formula & space group & system & functional & theoretical band gap [eV] & experimental value \\
\hline
FrYS2 & R-3m & - & HISS & 3.4 & - \\
EuCa2Pb4 & Immm & - & hybrid DFT (HSE06) & 0.0 & - \\
BaRh2GeP & - & (100) slab, thickness ~8 Å, Co replacing the outermost Rh atoms & hybrid DFT (HSE06) & 0.0 & - \\
orthorhombic Cu2GeSe3 & Imm2 & (010) surface plane, thickness t = 5.8 Å & DFT-LDA & 0.0 & bulk Cu2GeSe3 (Imm2): band gap = 0.8 eV (thermal gap) \\
YPt2Pd3 & R-3m & (0001) surface plane, thickness t = 21.1 Å & hybrid DFT (HSE06) & 0.0 & - \\
Fe5PtPdNi3 & P4mm & - & hybrid DFT (HSE06) & 0.0 & - \\
bcc Ta & - & (311) surface plane, thickness t = 5.4 Å & DFT-LDA & 0.0 & bulk Ta (Im-3m): band gap = 0 eV (a metal, no gap) \\
TiRh8 & I4/mmm & (110) surface plane, thickness t = 22.8 Å & hybrid DFT (HSE06) & 0.0 & - \\
BaTiAsPO8 & P3 & - & EV93 & 3.0 & - \\
Al & Fm-3m & (001) surface, 6.0 Å film & DFT-LDA & 0.0 & bulk Al (Fm-3m): band gap = 0 eV (a metal, no gap) \\
Ag2Cu3In & Cm & (010) surface plane, thickness t = 4.6 Å & optB88-vdW & 0.0 & - \\
Sr2Ni4GeSi & P-3m1 & (10-10) surface plane, thickness t = 3.5 Å & HISS & 0.0 & - \\
ordered Sn0.5Ge0.5Te & Fdd2 & - & DFT (PBEsol) & 0.2 & - \\
Sc2N & R-3m & (11-20) surface plane, thickness t = 8.0 Å & hybrid DFT (HSE06) & 0.0 & - \\
VMoRu & P4/nmm & - & hybrid DFT (HSE06) & 0.0 & - \\
MoAl & P4/nmm & (100) surface plane, thickness t = 4.8 Å & hybrid DFT (HSE06) & 0.0 & - \\